When the (0 0 1) surface of rock-salt PbSe (Fm-3m, No. 225) (12.3 Å film) is calculated with WC, the electron affinity χ is 3.6 eV. When PbSe (Fm-3m) is measured, the electron affinity is 4.2 eV.
We ran PBE on TaVN2 (P-6m2, No. 187) (remark: doubtful) and found that its DOS within ~0.2 eV of E_F is 0.087 states/eV per atom.
We ran SCC-DFTB (tight binding) on the (111) surface of Ag (Fm-3m) (9.4 Å film) and found that its calculated E_gap is 0.0 eV. Experiment gives bulk Ag (Fm-3m) a band gap of 0 eV (a metal, no gap).
We ran PBE+D3(BJ) on BiInSb2Te6 (Cm, No. 8) and found that its cell volume per atom is 32 Å³ per atom.
We ran PBE on an isolated sheet of BN (P-6m2, No. 187) (1 layer) and found that its ionization potential is 5.8 eV.
We ran r2SCAN on C substituting for N (C(N)) in ordered W0.5Mo0.5N (P6_3/mmc, No. 194) (1 in 16) and found that its DOS within ~0.4 eV of E_F is 0.363 states/eV per atom.
We ran PBEsol on Sc substituting for Hf in D023 HfAl3 (I4/mmm) (1 in 10) and found that its DOS within ~0.4 eV of E_F is 0.285 states/eV per atom.
We ran PET-OMAD-S (machine-learned potential) on Ta5Nb (P2/m, No. 10) and found that its cell volume per atom is 18 Å³ per atom.